Simulation summary

antifluorite diberyllium carbide | r²SCAN+D4 | elastic constant C33 612 GPa | elastic constant C44 216 GPa | elastic constant C66 216 GPa
FeSi-type rhenium monosilicide | rev-vdW-DF2 | volume 13.7 Å³ per atom [experimental value: volume = 13.61 Å³/atom (diffraction)]
theta-copper dialuminide | BEEF-vdW | elastic constant C33 186 GPa | elastic constant C44 22.7 GPa | elastic constant C66 43.0 GPa
La1 Rh1 (Cmcm, #63) | revTPSS | volume 23.0 Å³ per atom
rhombohedral nickel subsulphide | r²SCAN-L | volume 13.4 Å³ per atom [experimental value: volume = 13.60 Å³/atom (diffraction)]
ScRh3 (Pm-3m), on the r2SCAN structure | RPA | cohesive energy 5.82 eV per atom
CoSb3 (cobalt triantimonide) (Im-3, #204) | GGA-PBE | bulk modulus 85 GPa [experimental value: bulk modulus = 90 GPa (skutterudite, 298 K, 99% dense)]
claudetite (As2O3) (P21/c) | DFT-LDA | volume 14.3 Å³ per atom [experimental value: volume = 15.30 Å³/atom (diffraction)]
N3 P1 Zn2 (Cmc21, #36) | RPBE | energy of formation -0.20 eV per atom
Rh2 Sn1 Ti1 (I4/mmm, #139) | MACE-MPA-0 (a learned potential that was trained on PBE), at its own relaxed structure and not DFT's | energy of formation -0.75 eV per atom
C15 TaV2 (Fd-3m, #227) | BLYP | energy of formation -0.09 eV per atom
B3 H1 Li1 Na1 O8 Si1 (P21/c, #14) | HSEsol | calculated band gap 7.16 eV
rhombohedral KIO3 (R3m) | r²SCANh | electronic permittivity 3.21
wurtzite cadmium(II) sulfide (P63mc, #186) | GGA-PBE | energy of formation -0.66 eV per atom [experimental value: formation enthalpy = -161.9 kJ/mol, or -0.839 eV/atom (greenockite, 298.15 K)]
TaMn2 (P63/mmc) | GGA-PBE | spin moment of Ta 0.03 μB | spin moment of Mn 0.99 μB
NaCl (table salt) | B3LYP | bulk modulus 24 GPa [experimental value: bulk modulus = 23.8 GPa (adiabatic)]
La3Te4 (I-43d) | vdW-DF-cx | energy of formation -1.65 eV per atom
smithsonite (ZnCO3) (R-3c) | r²SCAN+D3 | isotropic shear modulus 60.1 GPa | isotropic Young's modulus 158 GPa | isotropic Poisson's ratio 0.313 | elastic constant C11 277 GPa | elastic constant C12 123 GPa | elastic constant C13 88.1 GPa
bromellite (beryllia) | HSE06 hybrid DFT | highest phonon at Γ with LO-TO splitting 1120 cm⁻¹ [experimental value: zone-centre LO phonon = 1085 cm⁻¹ (wurtzite, single crystal, A1)]
Cs2CO3 (caesium carbonate) (P21/c, #14) | DFT-LDA | energy of formation -2.02 eV per atom [experimental value: formation enthalpy = -1139.7 kJ/mol (298 K)]
alpha-chromium metal | BLYP (remark: in its own antiferromagnetic order) | net moment 0.00 μB per atom
Ir2 La1 (Fd-3m, #227), based on the r2SCAN crystal structure | RPA | energy of formation -0.68 eV per atom
alpha-terbium metal | optB86b-vdW (remark: 4f moments left out) | spin moment of Tb 0.00 μB [experimental value: ordered moment = 9.5 μB (hcp, for Tb, neutron diffraction)]
distorted inverse spinel lithium copper vanadate | HSEsol | energy of formation -1.98 eV per atom